Sn4Se3S5 (space group R3m)
functional: r2SCAN
V/N: 25.0 Å³ per atom

Ga3AlO6 (space group I41/amd)
functional: HSE06
V/N: 10.4 Å³ per atom

Zr19N20 (space group I4/m)
functional: r2SCAN
V/N: 12.3 Å³ per atom

TlIn7P8 (space group P-42m)
functional: r²SCAN+rVV10
V/N: 25.7 Å³ per atom

OsPt2 (space group Immm)
functional: r2SCAN
V/N: 14.8 Å³ per atom

LiCa4B3N6 (space group Im-3m)
functional: r2SCAN
V/N: 12.7 Å³ per atom
experimental value: volume 12.86 Å³/atom (diffraction)

Cs2CuSbO4 (space group P21/m)
functional: r2SCAN
V/N: 22.8 Å³ per atom

PbCu12Zn5Ge6Se24 (space group C2)
functional: HSE06
V/N: 22.6 Å³ per atom

Sr2AlHF6 (space group Pnma)
functional: r²SCAN+rVV10
V/N: 14.3 Å³ per atom

TiCuAg2 (space group Pmmn)
functional: r2SCAN
V/N: 15.6 Å³ per atom

Y3AgF10 (space group Fm-3m)
functional: r2SCAN
V/N: 13.5 Å³ per atom

Li31MnO8SeCl15 (space group Cm)
functional: r2SCAN
V/N: 13.4 Å³ per atom

BaSrSF2 (space group Amm2)
functional: r2SCAN
V/N: 23.1 Å³ per atom

MgCr2Pt8Cu (space group P4/mmm)
functional: r2SCAN
V/N: 14.7 Å³ per atom

Ni4GaAl3 (space group P4/mmm)
functional: r2SCAN
V/N: 11.7 Å³ per atom

actinium iodide (space group P21/m)
functional: r²SCAN+rVV10
V/N: 43.3 Å³ per atom

Sm4CdZnPd2O12 (space group P-1)
functional: r2SCAN
V/N: 12.4 Å³ per atom

CaSm4CdNi2O12 (space group P-1)
functional: r2SCAN
V/N: 12.2 Å³ per atom

PdPtGa2Al (space group P3m1)
functional: r2SCAN
V/N: 16.1 Å³ per atom

Ba3CaBe4(CN2)2N4 (space group P4/nbm)
functional: r2SCAN
V/N: 13.6 Å³ per atom

LaTiClF6 (space group Pnma)
functional: r2SCAN
V/N: 16.3 Å³ per atom

CrSb2O6 (space group C2/c)
functional: r²SCAN+U
V/N: 11.6 Å³ per atom

In6S7 (space group P21/m)
functional: HSE06
V/N: 23.5 Å³ per atom
experimental value: volume 22.86 Å³/atom (diffraction)

CsMgSb (space group P4/nmm)
functional: r²SCAN+rVV10
V/N: 35.7 Å³ per atom

LiTl11Pa4F32 (space group Imm2)
functional: PBE0
V/N: 19.9 Å³ per atom

PbSiC2 (space group I-42d)
functional: r2SCAN
V/N: 13.7 Å³ per atom

lithium hexafluoroaurate (space group R-3)
functional: r²SCAN+rVV10
V/N: 11.6 Å³ per atom

manganese(II) bromide (space group P-3m1)
functional: r²SCAN+rVV10
V/N: 26.6 Å³ per atom

tricalcium silicate (space group P4/ncc)
functional: r2SCAN
V/N: 13.2 Å³ per atom
experimental value: Ca3SiO5 (Cm): volume 13.36 Å³/atom (diffraction)

Lu6Ta3C8 (space group P-31m)
functional: r2SCAN
V/N: 13.9 Å³ per atom

CsSrMgF5 (space group P4/nmm)
functional: r²SCAN+rVV10
V/N: 15.1 Å³ per atom

Rb9NaCu2O6 (space group C2/m)
functional: r2SCAN
V/N: 23.8 Å³ per atom